Computed values

[PBEsol+D3(BJ)] hexagonal zinc sulfide, under biaxial strain of +3% in the (0001) plane: conduction-band effective mass = 0.17 m_e [observed: unstrained ZnS (P63mc): electron mass 0.28 m_e (experimental value quoted from Madelung's 1992 compilation)]